We ran PET-MAD-S 1.6 (machine-learned potential) on WGeSi (I4mm) and found that its GH is 152.1 GPa, its VRH Young's modulus is 359.5 GPa, its C11 is 345.8 GPa, its C12 is 106.5 GPa, its C13 is 95.19 GPa and its C33 is 412.4 GPa.
When the magnesium mercury zinc oxide MgHg2ZnO4 (#47) (at 8 GPa) is calculated with r2SCAN meta-GGA, the longest Mg–X distance (X = first-shell neighbor) is 2.274 Å and the volume change is -4.655 %.
We ran GGA-PBEsol on the yttrium indium nitride YIn5N6 (#164) and found that its frequency of the lowest Γ-point optical mode (negative values denote imaginary frequencies) is 61.57 cm-1.
When 3C-SiC (-1.5% uniaxial strain along [001], other dimensions held) is calculated with PET-OMAD-S (machine-learned potential), the frequency of the lowest Γ-point optical mode (negative values denote imaginary frequencies) is 791.8 cm-1.
We ran GGA-PBEsol on Al2PAs (#115) and found that its frequency of the lowest Γ-point optical mode (negative values denote imaginary frequencies) is 113.9 cm-1.
When ferroelectric LiNbO3 (R3c) is calculated with HSE06@PBE, the calculated E_gap is 5.46 eV. In experiments on it, the optical gap is 3.8 eV (optical absorption).
When Ta2NbC3 (Ima2) (on the lattice of Ta2NbN3) is calculated with DFT-LDA, the density of states within about 0.4 eV of the Fermi energy is 0.571 states/eV per atom.
We ran GGA-PBE on NiGe (Pm-3m) and found that its density of states within about 0.2 eV of the Fermi energy is 0.535 states/eV per atom and its ⟨vF⟩ is 6.282 10⁵ m/s.
We ran PET-MAD-S 1.6+D3(BJ) (machine-learned potential) on Al4Se3S (#156) and found that its mean atomic volume is 24.1 Å³ per atom.
When the scandium indium oxide ScInO3 (#161) is calculated with GGA-PBEsol, the calculated E_gap is 2.83 eV.
When the barium bismuth tantalum oxide Ba2BiTaO6 (#123) (at 16 GPa) is calculated with DFT-LDA, the density of states within about 0.2 eV of the Fermi energy is 0.122 states/eV per atom.
We ran r2SCAN meta-GGA on the titanium vanadium oxide TiVO4 (#113) (-2% uniaxial strain along [001]) and found that its calculated E_gap is 0.00 eV.
When Li2MgPb (Fm-3m) is calculated with DFT-LDA, the C44 is 45.50 GPa and the polycrystalline Poisson's ratio ν (Hill average) is 0.241.
We ran PBE+D3(BJ) on TaW3Se5Te3 (#6) (+1.5% uniaxial strain along [100], other dimensions held) (remark: doubtful: the cell may not be fully relaxed) and found that its density of states within about 0.4 eV of the Fermi energy is 0.299 states/eV per atom, its E_strained − E_unstrained is 2.669 meV per atom and its uniaxial tensile stress (negative in compression) is 2.271 GPa.
When the potassium tin selenide K2Sn2Se5 (#15) (+1% biaxial strain in the (010) plane) is calculated with PBE0@PBE, the calculated smallest direct gap is 2.466 eV.
We ran DFT-LDA on ilmenite-type CdSnO3 (+2.4% uniaxial strain along [0001], other dimensions held) and found that its conduction-band effective mass is 0.15 mₑ.
We ran GGA-PBEsol on the beryllium chloride BeCl2 (#152) and found that its calculated E_gap is 6.49 eV.
When CuGaSe2 (I41/amd) is calculated with GGA-PBE (remark: doubtful: it includes the strain energy of another functional's geometry), the ΔE relative to I-42d is 180.2 meV per atom.
We ran MACE-MPA-0+D3(BJ) (machine-learned potential) on orthorhombic Ba2In2O5 (+0.5% uniaxial strain along [001]) and found that its mean atomic volume is 17.5 Å³ per atom. Experiment gives unstrained Ba2In2O5 (Ima2) a volume of 16.97 Å³/atom (diffraction).
We ran GGA-PBE on a sheet of In6TeSSe4 (+3.2% uniaxial strain in its plane, at right angles to a shortest lattice vector) and found that its E_strained − E_unstrained is 4.536 meV per atom and its uniaxial stress (tension positive) is 1.409 N/m.
When intermetallic Ag5AuIn2 (#21) is calculated with PET-OMat-S (machine-learned potential), the mean atomic volume is 19.0 Å³ per atom.
We ran r2SCAN meta-GGA on cubic perovskite KPbBr3 (Pm-3m) and found that its C44 is 3.36 GPa and its polycrystalline Poisson's ratio ν (Hill average) is 0.330.
When 2H-WSe2 is calculated with optB88-vdW (remark: without LO-TO splitting), the highest-frequency Γ mode without LO–TO splitting is 287 cm-1. When it is measured, the highest zone-centre phonon is 310 cm⁻¹ (resonant Raman scattering).
We ran r2SCAN meta-GGA on Mg2TaSb3O12 (Cmm2) and found that its conduction-band effective mass is 0.45 mₑ.
When 2H-SnS2 (P-3m1) (-2.4% biaxial strain in the (0001) plane) is calculated with GW (G₀W₀@PBE), the calculated smallest direct gap is 2.783 eV. Measurements on unstrained SnS2 (P-3m1) find a smallest direct gap of 2.88 eV (optical measurement).
We ran GGA-PBE on the nickel silicide NiSi (#225) and found that its formation enthalpy is 0.01 eV/atom. Measurements on NiSi (Pnma) find a formation enthalpy of -20.5 kcal/mol (298 K, listed as formation energy).
When pyrite-type RuS2 (started as P1) is calculated with PET-OMat-S+D3(BJ) (machine-learned potential), the mean atomic volume is 14.6 Å³ per atom. Experimentally, RuS2 (Pa-3) has a volume of 14.72 Å³/atom (diffraction).
We ran PET-MAD-S 1.6 (machine-learned potential) on Ga5AlN4As2 (#156) and found that its mean atomic volume is 14.5 Å³ per atom.
When In3AlP2As2 (Pmm2) (Pmm2 order) is calculated with WC, the calculated E_gap is 0.47 eV.
When Ni2Si (Fm-3m) is calculated with r2SCAN meta-GGA, the mean atomic volume is 12.2 Å³ per atom. In experiments on Ni2Si (P63/mmc), the volume is 10.22 Å³/atom (diffraction).
When Pd2GeSi (P4mm) is calculated with revTPSS (remark: doubtful), the density of states within about 0.2 eV of the Fermi energy is 0.251 states/eV per atom.
When Sn5C4Ge (R3m) (-1.5% biaxial strain in the (0001) plane) is calculated with rev-vdW-DF2, the lattice strain Δd/d0 of the (0001) planes is 1.276 %.